First-principles data

ordered Ga0.5Al0.5N in P3m1, trigonal, +0.8% equibiaxial strain in (0001) by LDA → calculated lowest direct band-gap energy E_dir 3.041 eV
RuAsSb in Pmn21, orthorhombic by r²SCAN → lowest q = 0 optical phonon frequency ν_opt (minus sign if imaginary) 100.1 cm^-1
Pt3IrGe2Si2 in Pm by PET-OMat-S (machine-learned potential) → Hill shear modulus 65.67 GPa, VRH-averaged elastic modulus E 174.3 GPa, Poisson's ratio ν_H in the Hill approximation 0.327, polycrystalline longitudinal elastic wave velocity v_l 4.458 km s⁻¹, transverse wave speed c_T in a polycrystalline solid 2.260 km s⁻¹, Debye characteristic temperature from elastic data 300.5 K
CdBeSeTe in P3m1, trigonal by GGA-PBEsol → formation energy from the elements -0.45 eV atom⁻¹
ordered CdS0.5Se0.5 in P3m1, trigonal, -4.5% equibiaxial strain in (0001) by GW (G0W0 from PBE) → calculated VBM–CBM gap 1.29 eV
ordered AgInSe0.5Te1.5 in C2, monoclinic by B3LYP → calculated lowest direct band-gap energy E_dir 1.277 eV
GeCrTe3, isolated sheet, biaxially strained in plane by +1.2% by TPSS → m_e* 0.62 mₑ
WC-type NbN in P-6m2 by GGA-PBEsol → ρ_calc 8.341 g/cm^3, average nearest-neighbor distance 2.215 Å, a-axis lattice constant 2.934 Å, unit cell dimension c 2.855 Å, shortest interatomic distance involving Nb 2.215 Å; vs measured: a = 2.94, c = 2.79 Å (diffraction); NbN (hexagonal): density = 8.4 g/cm³